Computed values

Formula  Symmetry  Case  experiment  Functional  Remark  Result
WHf2VC4  Pmmm, #47  -  -  PBEsol  -  K0 289 GPa
Ti3SnS8  C2/m, #12  -  -  r2SCAN+D3(BJ)  -  cell volume per atom 20.2 A^3/atom
HgMgSi2P4  I-4, #82  -  -  r²SCAN  -  G_VRH 41.93 GPa; modulus of elasticity (Hill average) 107.7 GPa; elastic constant C11 126.3 GPa; elastic constant C12 60.29 GPa; elastic constant C13 66.37 GPa
RhAsS  P213, #198  -  -  PET-MAD-S 1.6 (machine-learned potential)  -  cell volume per atom 16.3 A^3/atom
chalcopyrite InCuS2  -  biaxially strained by -3% in the (100) plane, cell otherwise fixed  unstrained InCuS2 (I-42d): highest zone-centre phonon = 328 cm⁻¹ (infrared spectroscopy)  PBEsol  without LO-TO splitting  maximum zone-center phonon frequency (no LO-TO splitting) 352 1/cm
PbLiCl3  Pm, #6  -  -  PBEsol  -  formation energy from the elements -1.43 eV/atom
SiO2  P6322, #182  -  SiO2 (P3221): volume = 12.54 Å³/atom (diffraction)  SCAN+rVV10  -  cell volume per atom 15.5 A^3/atom
Zr5S2Se6Te2  P3m1, #156  -  -  r2SCAN+rVV10  without LO-TO splitting  maximum zone-center phonon frequency (no LO-TO splitting) 314 1/cm